Computed values

[DFT (r2SCAN)] V3Zn (Cmmm): electron-phonon coupling constant λ = 0.642, electrons' mean free path at 300 K = 3.261 nm
[rVV10] Re4S3Se5 (P3m1) (remark: without LO-TO splitting): highest zone-center phonon frequency = 347 cm⁻¹
[PET-OMat-S (machine-learned potential)] HfPt6Ga (P4/mmm): formation energy = -0.79 eV per atom
[MS-PBEl] rocksalt zirconium carbide, -1.5% (110) biaxial strain: volume = 12.8 Å³ per atom [lab value: unstrained ZrC (Fm-3m): volume 12.98 Å³/atom (298 K, diffraction)]
[hybrid DFT (HSE06)] MgY4Se7 (Cm), ε_[010] = +1%, uniaxial: calculated smallest direct gap = 1.942 eV
[DSH] InAl3Ga3P4Sb3 (Cm), -3% biaxial strain in the (001) plane: calculated band gap = 0.84 eV
[SCAN] LaYAuPd (F-43m): volume = 23.7 Å³ per atom
[HSE06+D3(BJ)] TaWV2S8 (P3m1): formation energy = -1.13 eV per atom
[HISS] Ni2Co3Pd (P-6m2), -1% (11-20) biaxial strain (remark: doubtful: the cell isn't fully relaxed): density of states within about 0.2 eV of the Fermi level = 0.303 states/eV per atom, spin polarisation near the Fermi level = -20.38 %, largest spin moment on one atom = 2.056 μB, energy relative to the unstrained cell = -101.7 meV/atom, mean in-plane stress, positive in tension = 0.608 GPa
[PET-OMAD-S (machine-learned potential)] Hf2NbGe (P4/mmm): volume = 18.6 Å³ per atom
[MS2] NiCuBi2 (P-3m1): density of states within about 0.2 eV of the Fermi level = 0.404 states/eV per atom, mean Fermi velocity = 7.293 10⁵ m/s
[DFT (r2SCAN)] ZrW2B2 (I4/mmm): volume = 13.1 Å³ per atom